Simulation summary

Within PBE+rVV10L, a free-standing 2D crystal of rhombohedral Bi$_2$Se$_3$ (layer count 3) is found to have a valence band maximum below the vacuum level of 5.53 eV. L12 Pd$_3$Pt (Pm$\bar{3}$m) was studied in SevenNet-0 (machine-learned potential), where its mixing enthalpy (reference states: Pd and Pt, both in space group Fm$\bar{3}$m) equals -15.61 meV atom⁻¹. Within HSE06, orthorhombic SnSi$_2$GeO$_8$ (Pmmm) (remark: doubtful: it includes the strain energy of another functional's geometry) is found to have an alloy formation enthalpy from the Pmmm parent compounds SnSi$_3$O$_8$ and SnGe$_3$O$_8$ of 41.04 meV atom⁻¹. Within PBE, the (11-20) surface of In4NP3 (R3m) (8.1 Å film) is found to have a mean NN distance of 2.395 angstrom, a film thickness (nucleus to nucleus) of 6.916 angstrom and a minimum nearest-neighbour distance of 2.102 angstrom. rock salt ScN was studied in PBE (remark: doubtful), where its speed of sound (longitudinal, polycrystalline) equals 9.719 km/s, its speed of sound (shear waves, polycrystal) equals 5.987 km/s and its Debye characteristic temperature from elastic data equals 872.0 K. When it is measured, the Debye temperature is 721 K. A Ni substitutional on Mn (NiMn) in hexagonal MnSb (P6$_3$/mmc) (on 1 of 16 sublattice sites) was studied in PET-OMat-S (machine-learned potential), where its ΔE$_{sub}$ equals -0.26 eV. Within LDA, a sheet of 2H-WSSe (P63mc) (2 layers) is found to have a calculated minimum direct energy gap of 1.127 eV. Experimentally, WSSe (alloy, P63/mmc) has an optical gap of 1.77 eV (1 layer, micro-photoluminescence peak). rhombohedral K$_4$ZnP$_2$(11$\bar{2}$0) surface (R$\bar{3}$m) (thickness t = 5.6 Å) was studied in PBEsol, where its valence band maximum below the vacuum level equals 2.04 eV.